{"compound": "RbCuTiN2", "space_group": "P-4m2", "system": "+1.5% uniaxial strain along [100]", "method": "PBEsol", "directionally averaged hole effective mass (harmonic mean) [m_e]": 1.256, "elastic strain energy [meV atom⁻¹]": 1.639, "σ_uniaxial (tensile > 0) [GPa]": 2.208}
{"compound": "wurtzite BeO", "space_group": "P63mc", "measured": "highest zone-centre phonon = 1097 cm⁻¹ (bromellite, Raman)", "method": "PBEsol", "remark": "without LO-TO splitting", "highest phonon wavenumber at q = 0 (without LO–TO splitting) [cm⁻¹]": 871}
{"compound": "Pb2HfTiO6", "space_group": "Pmm2", "method": "RPBE", "remark": "doubtful: it includes the strain energy of another functional's geometry", "enthalpy of formation [eV/atom]": -2.34}
{"compound": "Pb3Si5", "space_group": "Pmm2, orthorhombic", "method": "PBE", "near-Fermi-level density of states (DOS, window half-width ≈ 0.2 eV) [states/eV per atom]": 0.230}
{"compound": "MoSeTe", "space_group": "P-6m2, hexagonal", "method": "PBEsol", "effective mass of electrons [m_e]": 0.70}
{"compound": "SnPbSeTe", "space_group": "Cm, monoclinic", "method": "SevenNet-l3i5 (machine-learned potential)", "cell volume per atom [Å3/atom]": 31.5}
{"compound": "InBP2", "space_group": "R3m", "system": "-1% biaxial strain in the (0001) plane", "method": "PBE+D3", "near-Fermi-level density of states (DOS, window half-width ≈ 0.2 eV) [states/eV per atom]": 0.103, "elastic strain energy [meV atom⁻¹]": 1.681, "average in-plane stress (tensile positive) [GPa]": -1.352}
{"compound": "KLuHf2O6", "space_group": "Amm2, orthorhombic", "system": "at p = 15 GPa", "method": "rSCAN", "effective mass of electrons [m_e]": 0.90}
{"compound": "silicon carbide (SiC)", "space_group": "R-3m, rhombohedral", "system": "uniaxially strained by -1.6% along [11-20]", "measured": "unstrained SiC (R3m): volume = 10.36 Å³/atom (diffraction)", "method": "PBE", "cell volume per atom [Å3/atom]": 11.0}
{"compound": "ZrTiSeS3O2", "system": "isolated sheet, +4% in-plane biaxial strain", "method": "HSE06", "remark": "doubtful", "electron affinity χ [eV]": 4.32}
{"compound": "Au5Ni3Sn8", "space_group": "P-3m1, trigonal", "method": "PET-OMat-S (machine-learned potential)", "incompressibility [GPa]": 83}
{"compound": "SrZrTe6", "system": "sheet, +1.5% biaxial strain in its plane", "method": "PBEsol", "computed energy band gap [eV]": 0.00}
{"compound": "Pb2NCl", "space_group": "P-4m2, tetragonal", "method": "PBE", "near-Fermi-level density of states (DOS, window half-width ≈ 0.2 eV) [states/eV per atom]": 0.450, "mean magnitude of the group velocity on the Fermi surface [10⁵ m/s]": 3.480}
{"compound": "Li2AgSn", "space_group": "F-43m, cubic", "method": "RPBE", "near-Fermi-level density of states (DOS, window half-width ≈ 0.2 eV) [states/eV per atom]": 0.254, "mean magnitude of the group velocity on the Fermi surface [10⁵ m/s]": 10.50}
{"compound": "GeSi3", "space_group": "R3m", "system": "-0.75% biaxial strain in the (0001) plane", "method": "PBEsol", "computed energy band gap [eV]": 0.35}
{"compound": "Mn7OsRu8Sn8", "space_group": "I4/mmm, tetragonal", "method": "PBE", "length of lattice vector a [Å]": 8.480, "lattice parameter c [Å]": 12.03}
{"compound": "CdSnGe2O7", "space_group": "C2, monoclinic", "method": "PBEsol", "enthalpy of formation [eV/atom]": -1.60}
{"compound": "InGaS2", "system": "isolated sheet, uniaxially strained by -0.5% along a shortest lattice vector", "method": "PBE", "length of lattice vector a [Å]": 3.731, "lattice parameter b [Å]": 6.543, "mean distance to the closest neighbouring atom [Å]": 2.394, "geometric thickness (center to center of the outermost atoms) [Å]": 4.990, "maximum first-shell Ga–neighbour separation r_max [Å]": 2.657, "lateral strain ε_lat (in-plane) [%]": 0.119}
{"compound": "tetragonal zirconium dioxide", "system": "uniaxially strained by +1.2% along [110]", "method": "LDA", "remark": "doubtful", "directionally averaged hole effective mass (harmonic mean) [m_e]": 1.453}
{"compound": "Si2CGe", "space_group": "P-4m2, tetragonal", "system": "biaxially strained by -2% in the (001) plane", "method": "GFN1-xTB (tight binding)", "cell volume per atom [Å3/atom]": 16.0}
{"compound": "NbMoS2Se2", "space_group": "P3m1", "system": "+1.6% biaxial strain in the (0001) plane, other dimensions held", "method": "PBE+D3(BJ)", "near-Fermi-level density of states (DOS, window half-width ≈ 0.2 eV) [states/eV per atom]": 0.484, "elastic strain energy [meV atom⁻¹]": 6.374, "average in-plane stress (tensile positive) [GPa]": 3.493}
{"compound": "LuFe2O4", "space_group": "C2/m, monoclinic", "system": "biaxially strained by -1% in the (001) plane", "method": "MACE-MPA-0 (machine-learned potential)", "elastic strain energy [meV atom⁻¹]": -4.841, "average in-plane stress (tensile positive) [GPa]": -1.748}
{"compound": "WMoTe4", "space_group": "P-6m2, hexagonal", "method": "LDA+SOC", "effective mass of electrons [m_e]": 0.45}
{"compound": "ZrCuSi2", "space_group": "P4/nmm", "system": "-3% biaxial strain in the (001) plane", "method": "PBE", "relative change in the (001) interplanar spacing [%]": 3.302}
{"compound": "β-Si3N4", "space_group": "P63/m", "system": "started as P63", "measured": "formation enthalpy = -828 kJ/mol (powder, 298.15 K, fluorine combustion calorimetry)", "method": "LDA", "remark": "doubtful: it includes the strain energy of another functional's geometry", "enthalpy of formation [eV/atom]": -1.40}
{"compound": "Cu2PbNP", "space_group": "P4/mmm", "system": "at 2 GPa", "method": "PBE", "cell volume per atom [Å3/atom]": 16.0}
{"compound": "Fe2CoNi", "space_group": "P2/m, monoclinic", "method": "PBEsol", "near-Fermi-level density of states (DOS, window half-width ≈ 0.2 eV) [states/eV per atom]": 0.986, "mean magnitude of the group velocity on the Fermi surface [10⁵ m/s]": 2.659, "spin polarisation in the vicinity of the Fermi level [%]": -61.51, "highest spin moment of any atom [μB]": 2.521}
{"compound": "Zr3TiO8", "space_group": "C222, orthorhombic", "system": "biaxially strained by -1.5% in the (100) plane", "method": "MACE-MPA-0 (machine-learned potential)", "elastic strain energy [meV atom⁻¹]": 3.706, "average in-plane stress (tensile positive) [GPa]": -2.813}
{"compound": "tin disulfide (SnS2)", "system": "isolated sheet, +4.5% in-plane biaxial strain", "method": "HSE06@PBE", "computed energy band gap [eV]": 2.48}
{"compound": "zinc tungstate (ZnWO4)", "space_group": "F-43m, cubic", "system": "in the ZnTeO4 lattice", "method": "HSE06@PBE", "computed energy band gap [eV]": 6.66}
{"compound": "Cu2Cd2N", "space_group": "P4/mmm", "method": "PBEsol", "computed energy band gap [eV]": 0.00}
{"compound": "ErAuH2F2", "space_group": "R3m, rhombohedral", "method": "PBE+D3(BJ)", "highest spin moment of any atom [μB]": 2.733}